{"compound": "Na3Mn2SbO6", "space_group": "C2/m", "experimental value": "a = 5.49, b = 9.484, c = 5.711 Å (298 K, powder X-ray diffraction, on the paper's own axes)", "method": "PBE+U", "a-axis length [angstrom]": 5.569, "b-axis lattice constant [angstrom]": 9.619, "cell parameter along the c axis [angstrom]": 5.789, "interaxial angle β in the conventional cell [degrees]": 109.0}